With vdW-DF2, we obtain for YAlP2 (P3m1) a volume of 27.3 Å³/atom.
Calculations on SnTiS2Se2 (P3m1, No. 156) (at a pressure of 4 GPa) with rVV10 yield a volume of 21.5 Å³/atom.
With HSE12s, we obtain for Zr2Zn3Ga (Pmm2, No. 25) a volume of 17.4 Å³/atom.
With HISS, we obtain for anti-CdI2-type dititanium oxide (P-3m1, No. 164) (under uniaxial strain of +1% in the [1-100] direction) a volume of 11.8 Å³/atom.
With DFT-LDA, we obtain for SrSe4 (Cmmm, No. 65) a volume of 25.5 Å³/atom.
Calculations on Sr2MnO3 (C2/m, No. 12) with CHGNet 0.3.0 (machine-learned potential) (remark: doubtful: it relaxed to a cell whose proportions differ from the given one's by over 8%) yield a volume of 15.8 Å³/atom.
With MACE-MPA-0 (machine-learned potential), we obtain for Pb2HgSeTe2 (P1, No. 1) a volume of 33.5 Å³/atom.
With HSE06 hybrid DFT, we obtain for PtTiCuAl (P42/mmc) (remark: doubtful) a volume of 14.2 Å³/atom.
Experimentally, LaAuO3 (Pbcm) has a volume of 15.02 Å³/atom (diffraction). Calculations on LaAuO3 (Ama2) with revPBE0 yield a volume of 15.3 Å³/atom.
In experiments on TaNi3 (Pmmn), the volume is 12.34 Å³/atom (diffraction). Calculations on TaNi3 (P63/mmc) with optB88-vdW yield a volume of 12.3 Å³/atom.
Experimentally, SrHfF6 (P21/c) has a volume of 15.94 Å³/atom (293 K, diffraction). Calculations on SrHfF6 (Fm-3m, No. 225) with r2SCAN meta-GGA yield a volume of 21.6 Å³/atom.
With DFT (PBEsol), we obtain for MgPb2SnTe4 (C2/m, No. 12) a volume of 31.0 Å³/atom.